crystal	space group	method	V(300 K) from PBEsol including phonons [A^3/atom]	lab value
cubic TiAl3	-	PBEsol, at 300 K with vibrations	15.60	-
Heusler Ru2NbAl	-	PBEsol, at 300 K with vibrations	14.46	volume 14.43 Å³/atom (diffraction)
Al1 Ce1 Si2	P-3m1, #164	PBEsol, at 300 K with vibrations	19.92	-
L21-Ni2TiAl	-	PBEsol, at 300 K with vibrations	12.52	-
L12 HfAl3	-	PBEsol, at 300 K with vibrations	16.87	-